Benchmark for Li5TlO4 (P42/nmc)

Volume: calculated: r2SCAN 10.25 Å³/atom | expt.: 10.34 Å³/atom (diffraction)